crystal & space group & system & method & remark & atomic volume [Å³/atom] & observed \\
\hline
Co$_7$Sn intermetallic & Fm$\bar{3}$m & uniaxially strained by +2.4% along [110] & DFT-PBEsol & - & 11.5 & - \\
Mg2HfZrN4 & P2/m & +2% biaxial strain in the (001) plane & DFT-PBEsol & - & 11.6 & - \\
Ba2 Co1 O2 S2 Zn1 & P3m1 & - & MACE-MPA-0 (machine-learned potential) & - & 22.0 & - \\
GeH4 & C2/c & at 2 GPa & rev-vdW-DF2 & - & 10.6 & - \\
Cr5B3 & I4/mcm & at 3 GPa & DFT-r2SCAN & - & 8.9 & Cr5B3 (I4/mcm) at ambient pressure: volume 9.18 Å³/atom (diffraction) \\
scandium rhodium germanide (ScRhGe) & P$\bar{6}$2m & uniaxially strained by +0.8% along [11$\bar{2}$0] & r2SCAN+rVV10 & - & 16.3 & - \\
NiAs-type zirconium monotelluride & - & - & SCAN & - & 23.7 & volume 22.75 Å³/atom (diffraction) \\
Sn4Si7C & Pm & +1% biaxial strain in the (010) plane & PET-OMAD-S (machine-learned potential) & - & 22.3 & - \\
tetrafluorobenzene & P2$_1$/c & under an applied pressure of 6 GPa & PET-OMat-S+D3(BJ) (machine-learned potential) & - & 8.9 & C6H2F4 (P21/c) at ambient pressure: volume 11.81 Å³/atom (173 K, diffraction) \\
lead zinc sulfide (PbZn$_2$S$_3$) & P3m1 & - & DFT-PBEsol & - & 23.2 & - \\
ZrTiMn$_2$Co$_2$ intermetallic & Pc & - & DFT-PBEsol & - & 12.8 & - \\
TiNb$_4$ intermetallic & C2/m & uniaxially strained by -1.6% along [100] & DFT-PBEsol & - & 17.2 & - \\
Rh$_5$Mn intermetallic & P$\bar{3}$m1 & - & optPBE-vdW & doubtful & 13.8 & - \\
Ta$_2$V$_3$Rh intermetallic & R$\bar{3}$m & - & DFT-HSE06 & - & 14.8 & - \\
strontium gold antimonide (Sr$_2$AuSb) & Fm$\bar{3}$m & - & r2SCANh & - & 30.7 & - \\
Ge2 Nb3 Si1 V3 & P$\bar{6}$2m & AFM stacking of FM (0001) layers & DFT-r2SCAN & - & 15.2 & - \\
VSn & P6/mmm & -2% biaxial strain in the (10-10) plane & DFT-PBEsol & - & 18.8 & - \\
NaBeBi & P4/nmm & - & DFT-r2SCAN & - & 22.7 & - \\
Ag2POF5 & Imm2 & - & DFT-PBEsol & - & 15.9 & - \\
copper niobium antimonide (CuNb$_2$Sb$_3$) & P$\bar{4}$m2 & - & DFT-PBEsol & - & 19.3 & - \\
Fe7Ga & I4/mmm & - & PET-OMat-S (machine-learned potential) & - & 11.7 & - \\
Al6 As7 In2 P1 & P3m1 & - & PET-OMat-S (machine-learned potential) & - & 24.6 & - \\
lead(II) selenide & Pm$\bar{3}$m & under an applied pressure of 2 GPa & DFT-HSE06 & - & 25.5 & PbSe (Fm-3m) at ambient pressure: volume 28.45 Å³/atom (120 K, diffraction) \\
As1 B4 N2 P1 & Cm & - & DFT-PBEsol & - & 9.2 & - \\
tungsten germanide (W$_5$Ge$_3$) & I4/mcm & - & DFT-PBEsol & - & 15.0 & - \\
C3 Ge3 Si2 & Fmm2 & - & vdW-DF2 & - & 14.9 & - \\
plutonium cobalt carbide (PuCoC$_2$) & Amm2 & +0.75% biaxial strain parallel to (001) & DFT-PBEsol & - & 11.8 & - \\
C$_8$H$_4$N$_2$Se$_2$ & P2$_1$/c & - & HSE06+D3 & - & 12.9 & - \\
HgGeBi2 & I-42d & - & DFT-r2SCAN & - & 35.1 & - \\
V$_2$In intermetallic & Cmcm & - & r2SCAN+D3(BJ)-ATM & - & 15.6 & - \\
Zr$_4$Au$_4$AlGa$_3$ intermetallic & P$\bar{4}$3m & uniaxially strained by +1% along [001] & DFT-PBEsol & - & 20.2 & - \\
manganese gallium germanide (Mn$_4$GaGe$_3$) & R3 & +3.6% biaxial strain parallel to (10$\bar{1}$0) & MACE-MPA-0 (machine-learned potential) & - & 14.3 & - \\